chalcopyrite ZnGeP$_2$ | PET-OMAD-S (machine-learned potential) | mean atomic volume: 19.7 Å^3/atom [measured: volume 20.05 Å³/atom (diffraction)]
OsO$_2$ (P4$_2$/mnm, No. 136), -4.5% equibiaxial strain in (110) | r2SCAN meta-GGA | electronic density of states near the Fermi level (within about 0.2 eV): 0.474 states/eV per atom | unscreened plasma energy averaged over polarisation directions: 3.826 eV | orientationally averaged ρλ figure of merit: 13.52 10⁻¹⁶ Ω m² | strain energy per atom: 121.6 meV per atom | avg. in-plane stress (+ = tension): -44.55 GPa
face-centered cubic Au | r2SCAN meta-GGA | elastic Debye temperature θ$_D$: 129.3 K [measured: Debye temperature 165 K (fcc, 0 K, calorimetric)]
ZrTiC (R3m, No. 160) | DFT-LDA | formation energy per atom: -0.65 eV/atom